DFT results

Ho$_{4}$BBr$_{5}$ (C2/m) by r2SCAN+rVV10 => atomic volume 26.2 Å³ per atom
Ag$_{2}$MnSiSe$_{4}$ (Pmn2$_{1}$) by r2SCAN => atomic volume 24.8 Å³ per atom
ScZrSn (P4/nmm) by r2SCAN => atomic volume 23.8 Å³ per atom
InGa$_{2}$Te$_{3}$ (C2/m) by HSE06 => atomic volume 35.3 Å³ per atom
Bi3ScO6 (R-3) by r2SCAN => atomic volume 16.1 Å³ per atom
Sc$_{4}$In$_{2}$O$_{9}$ (P-3c1) by r2SCAN => atomic volume 12.1 Å³ per atom
3R-CaGe$_{2}$ by rev-vdW-DF2 => atomic volume 23.9 Å³ per atom
ZnInAlTe$_{4}$ (P2/m) by r2SCAN+rVV10 => atomic volume 31.3 Å³ per atom
ordered Sn$_{0.5}$Si$_{0.5}$ (F-43m) by r2SCAN => atomic volume 27.2 Å³ per atom
ZnBeGe$_{2}$N$_{4}$ (I-4) by r2SCAN => atomic volume 10.2 Å³ per atom
CsErS$_{2}$ (R-3m) by r2SCAN+rVV10 => atomic volume 28.0 Å³ per atom
MgHgSeS (P3m1) by r2SCAN => atomic volume 26.0 Å³ per atom
Sc$_{2}$AgHg (Fm-3m) by r2SCAN => atomic volume 20.6 Å³ per atom
AcN (Fm-3m) by r2SCAN => atomic volume 21.2 Å³ per atom
BaNiOsO$_{6}$ (P312) by r2SCAN => atomic volume 14.6 Å³ per atom
CuCr2O4 (I41/amd) by r2SCANh => atomic volume 10.0 Å³ per atom [observed: volume = 10.13 Å³/atom (295 K, diffraction)]
KSrLaWO$_{6}$ (P4$_{2}$/nnm) by r2SCAN => atomic volume 15.1 Å³ per atom
In3GaO6 (R-3) by r2SCAN => atomic volume 12.2 Å³ per atom
Hf$_{5}$TaC$_{4}$ (C2/m) by r2SCAN => atomic volume 14.4 Å³ per atom
NbMo$_{2}$C$_{2}$ (R-3m) by r2SCAN => atomic volume 12.0 Å³ per atom
Ba3Ga2O6 (I4/mmm) by r2SCAN => atomic volume 15.4 Å³ per atom
Y$_{4}$S$_{5}$ (I4/m) by LDA => atomic volume 21.8 Å³ per atom
YGe2 (Cmcm) by r2SCAN => atomic volume 21.5 Å³ per atom
AgGaTeS (Cc) by HSE06 => atomic volume 26.0 Å³ per atom
Sr$_{3}$B$_{2}$S$_{6}$ (C2/c) by r2SCAN => atomic volume 23.4 Å³ per atom [observed: volume = 23.05 Å³/atom (diffraction)]
Ca2P6O17 (P21) by r2SCAN+rVV10 => atomic volume 12.2 Å³ per atom
Ta3Ru4Cu (Im-3m) by r2SCAN => atomic volume 14.9 Å³ per atom
Sn$_{2}$S$_{3}$ (P-3m1) by rev-vdW-DF2 => atomic volume 23.4 Å³ per atom [observed: Sn2S3 (Pnma): volume = 23.34 Å³/atom (diffraction)]
LiScO$_{2}$ (R-3m) by r2SCAN => atomic volume 10.1 Å³ per atom
Y2GeI2 (R-3m) by HSE06+D3 => atomic volume 30.8 Å³ per atom
ScAlCO (P6$_{3}$mc) by r2SCAN => atomic volume 11.6 Å³ per atom [observed: ScAlCO (R-3m): volume = 11.55 Å³/atom (293 K, diffraction)]
DyMg$_{3}$ (Fm-3m) by r2SCAN+rVV10 => atomic volume 24.0 Å³ per atom [observed: volume = 23.99 Å³/atom (diffraction)]